hybrid DFT (HSE06) gives Cu1 K2 Se4 Ta1 (Fddd) a calculated bandgap of 2.4 eV.

hybrid DFT (HSE06) predicts that Hf1 S2 Se1 Sn1 (Pnma) has a calculated bandgap of 1.4 eV.

an optimally tuned hybrid with spin-orbit coupling gives Li2SrSnSe4 (I-42m) a calculated bandgap of 3.3 eV.

an optimally tuned hybrid gives B7 H29 Mg4 (C2) a calculated bandgap of 10.1 eV.

r2SCAN+rVV10 gives C1 Li3 Mn1 N3 (P4/nmm) a calculated bandgap of 1.5 eV.

DFT (r2SCAN) gives Ca1 F6 Sn1 (R-3) a calculated bandgap of 6.7 eV.

DFT (PBE) predicts that Cs3 F6 Sc1 (Fm-3m) has a calculated bandgap of 6.2 eV.

DD-r2SCANH with spin-orbit coupling predicts that Ag3 Bi2 Na1 O6 (P6322) has a calculated bandgap of 2.5 eV.

GW (G0W0 from r2SCAN) predicts that Ne2MoS2 (P3m1) has a calculated bandgap of 2.4 eV.

r2SCAN+rVV10 predicts that Ca1 Sb2 Zn2 (P-3m1) has a calculated bandgap of 0.1 eV. Experimentally, Ca1 Sb2 Zn2 (P-3m1) has a band gap of 0.26 eV (polycrystal, thermal gap from the Seebeck maximum).

hybrid DFT (HSE06) predicts that Lu2 Na1 O6 Ta1 (R3) has a calculated bandgap of 5.7 eV.

hybrid DFT (HSE06) predicts that Nd1 O3 Sm1 (Cmc21) (remark: 4f levels left out) has a calculated bandgap of 4.3 eV.

hybrid DFT (HSE06) gives P2 S6 Zn2 (C2/m) a calculated bandgap of 3.1 eV. Experiment gives it a band gap of 3.4 eV.

hybrid DFT (HSE06) gives Gd1 Lu1 O3 (R3c) a calculated bandgap of 5.8 eV.

hybrid DFT (HSE06) gives alpha-CaF2 a calculated bandgap of 9.4 eV. When it is measured, the band gap is 11.8 eV.

vdW-DF3-opt2 predicts that Hg2PtI6 (P-1) has a calculated bandgap of 1.1 eV.